TiCoSi (P-62m, No. 189), +0.5% (0001) biaxial strain / SevenNet-0 (machine-learned potential) / E_strained − E_unstrained 0.362 meV per atom / mean in-plane normal stress in the tension-positive convention 0.874 GPa
ordered Sc0.5Al0.5N (R-3m, No. 166) / DFT-LDA / polycrystalline shear modulus in the Voigt-Reuss-Hill approximation 168.0 GPa / Hill Young's modulus E_H 409.6 GPa / elastic tensor component C11 496.2 GPa / elastic tensor component C12 132.3 GPa / elastic tensor component C13 98.61 GPa
Li2SnO2 (P-3m1, No. 164) / DFT-LDA / average volume per atom 11 A^3/atom
ordered Ta0.25Nb0.75S2 (R3m, No. 160) / TPSS (remark: doubtful) / DOS within ~0.4 eV of E_F 0.639 states/eV per atom
IrCoNi2Si4 (Pm), on the lattice of IrPdNi2Si4 / DFT (PBE) / theoretical bandgap energy 0.0 eV
Ta2VC3 (Immm, No. 71), +0.75% (100) biaxial strain / DFT-LDA / average volume per atom 10 A^3/atom
cubic SrZrO3 (Pm-3m) / r2SCAN meta-GGA / average volume per atom 14 A^3/atom [observed: SrZrO3 (Pnma): volume 13.79 Å³/atom (diffraction)]
Hf4AlN3 (P63/mmc, No. 194) / DFT (PBE) / DOS within ~0.4 eV of E_F 0.244 states/eV per atom
PtCu (Pm-3m) / r2SCAN meta-GGA (remark: doubtful: it includes the strain energy of another functional's geometry) / ΔE (vs. Cmmm phase) -15.13 meV per atom
SiAl2 (P-3m1), on the lattice of GaAl2 / DFT (PBEsol) (remark: doubtful) / average electron speed at the Fermi level 12.65 10⁵ m/s
Lu2SSe2 (P-6m2, No. 187) / MACE-MPA-0 (machine-learned potential) / incompressibility 61 GPa
1T-SnSe2 (P-3m1, No. 164), uniaxially strained by +1.5% along [11-20] / PBE+D3(BJ) / E_strained − E_unstrained 1.512 meV per atom / uniaxial stress σ (positive in tension) 1.248 GPa
Ni4Al3In (Im-3m) / DFT (PBEsol) / DOS within ~0.2 eV of E_F 0.440 states/eV per atom / polycrystalline shear modulus in the Voigt-Reuss-Hill approximation 66.47 GPa / Hill Young's modulus E_H 175.7 GPa / elastic tensor component C11 204.5 GPa / elastic tensor component C12 143.7 GPa / elastic tensor component C44 111.4 GPa
Pd (Fm-3m) / MEAM (force field) / incompressibility 196 GPa [observed: bulk modulus 180.8 GPa (298 K, isothermal)]
Cu2Al3 (P-3m1, No. 164), keeping the Pd2Al3 lattice / DFT (PBEsol) / theoretical bandgap energy 0.0 eV
W4S3Se4Te (P3m1, No. 156) / GFN1-xTB (tight binding) / theoretical direct gap E_g,dir 1.485 eV